Simulation summary

Mo₃ReS₅TeSe₂ in #6
functional: DFT (LDA)
remark: doubtful: it includes the strain energy of another functional's geometry
energy of mixing ΔE_mix (reference states: Mo₃ReS₅Se₃ and Mo₃ReS₅Te₃, both in space group Pm): 3.919 meV per atom

AgTe₃ in #229
functional: DFT (PBE)
average volume per atom: 29.0 Å3/atom
experiment: AgTe3 (R3m): volume = 28.44 Å³/atom (diffraction)